PET-OMat-S (machine-learned potential) gives a V_C[0] center (site 2 of 2) in hafnium monocarbide (HfC) (P63mc) (32-atom supercell, C-rich conditions) (remark: doubtful: it relaxed to a cell whose proportions differ from the given one's by over 8%) a formation energy of 1.75 eV.
PBEsol+D3(BJ) predicts that InGaO3 (R32) has a formation energy of -1.81 eV/atom.
r2SCAN meta-GGA gives a neutral Zn vacancy (site 1 of 2) in Mg2CdZn2O5 (Cm) (30-atom cell) a mean outward shift of the defect site's first shell of neighbours of 0.259 Å and a largest shift of a host atom of 0.289 Å.
DFT (PBEsol) predicts that a Pb_Sb center in BaPtSb (P-6m2) (1 of 8 replaced) has a lattice constant a of 4.564 Å, a lattice constant c of 4.851 Å, a mean distance from the doped site to its 3 nearest neighbours of 2.698 Å and a change in volume per atom of 0.410 %.
PET-OMat-S (machine-learned potential) predicts that an atomically thin sheet of Ge2CrWTe6 (remark: doubtful: the cell and its end members may not have kept one structure) has an energy of mixing from GeCrTe3 and GeWTe3 as such sheets of 0.976 meV/atom.
PBE+D3(BJ) predicts that a Ti_Sb center (6-fold site) in antimony(III) selenide (Sb2Se3) (Pnma) (12.5% Ti doping) has a net spin moment of the cell of 0.999 μB and a largest spin moment on one atom of 0.708 μB.
DFT (PBEsol) gives Al6As2PSb3 (Pmm2) a density of 3.847 g/cm³, a mean distance to the nearest neighbour of 2.498 Å, a lattice constant a of 4.163 Å, a lattice constant b of 12.58 Å, a lattice constant c of 5.837 Å and a mean distance from As to its 4 nearest neighbours of 2.491 Å.
r2SCAN meta-GGA predicts that the (010) cementite-type Pd3P surface (thickness t = 7.4 Å) has a density of states within about 0.2 eV of the Fermi level of 0.364 states/eV per atom.
r2SCAN meta-GGA predicts that In3GaTe2Se2 (C2) (remark: doubtful: it includes the strain energy of another functional's geometry) has a formation energy of -0.45 eV/atom.
PBE+D3(BJ) gives WTeS (C2/m) (remark: doubtful) a mean electron effective mass of 0.48 m_e.
Measurements on LiAg3O2 (Ibam) find a = 5.974, b = 9.945, c = 5.694 Å (diffraction, on the paper's own axes) and a density of 7.04 g/cm³. DFT (PBE) predicts that LiAg3O2 (Ibam) has a lattice constant a of 6.065 Å, a lattice constant b of 10.01 Å, a lattice constant c of 5.733 Å, a density of 6.922 g/cm³, a mean distance to the nearest neighbour of 2.098 Å and a mean distance from Li to its 4 nearest neighbours of 2.051 Å.
DFT (PBEsol) predicts that the (001) surface of argutite (germanium oxide) (thickness t = 7.2 Å) has an ionization energy of 7.00 eV.
In the lab, BaRh2As2 (I4/mmm) shows a = 4.056, c = 12.797 Å (tetragonal ThCr2Si2 type, 293 K, single crystal X-ray diffraction). DFT (PBEsol) gives ThCr2Si2-type BaRh2As2 (I4/mmm) a lattice constant a of 4.018 Å, a lattice constant c of 12.80 Å, a density of 7.923 g/cm³, a mean distance to the nearest neighbour of 2.625 Å and a shortest distance between two atoms of 2.438 Å.
DFT (PBE) predicts that the (11-20) HfNbCN surface (R3m) (thickness t = 8.0 Å) has a surface energy of 2.88 J/m2.
DFT-LDA predicts that Sn substituting for Al in In2GaAlO6 (P-6m2) (1 in 4) has a computed gap between filled and empty levels of 0.000 eV.
DFT (PBEsol) gives the (11-20) InGa4Sb5 surface (R3m) (thickness t = 8.8 Å) an electron affinity of 4.03 eV.
DFT (PBEsol) predicts that Te substituting for As (next to 1 Al and 3 In) in In3Al2P3As2 (R3m) (25% Te) has a mean distance from the doped site to its 4 nearest neighbours of 2.841 Å and a change in volume per atom of 0.687 %.
MACE-MPA-0 (machine-learned potential) gives the (110) half-Heusler LuPtBi surface (thickness t = 7.1 Å) a surface energy of 0.92 J/m2.
r2SCAN meta-GGA predicts that the (001) Li2HOI surface (Pnma) (thickness t = 9.9 Å) has an electron affinity of 1.65 eV.
PBE+D3(BJ) gives NbSSe (P3m1) a density of states within about 0.2 eV of the Fermi level of 0.566 states/eV per atom and a mean Fermi velocity of 4.754 10⁵ m/s.
PET-OMAD-S (machine-learned potential) gives an atomically thin sheet of copper monoselenide (CuSe) (P4/nmm) (1 monolayer) (remark: doubtful: it includes the strain energy of another functional's geometry) a formation energy of -0.03 eV/atom.
DFT (PBEsol) predicts that the (111) LuIn3 surface (Pm-3m) (thickness t = 7.8 Å) (remark: doubtful) has a density of states within about 0.2 eV of the Fermi level of 0.562 states/eV per atom.
DFT (PBE) gives a V_Sb[0] center (site 2 of 2) in AgAlSb4O12 (P2/m) (36-atom supercell, elemental reference states) (remark: doubtful) a formation energy of 7.73 eV.
DFT (PBEsol) gives a neutral Ga vacancy in Ag2AlGaS4 (I-4) (32-atom cell, from the pure elements) (remark: doubtful) a formation energy of 4.40 eV.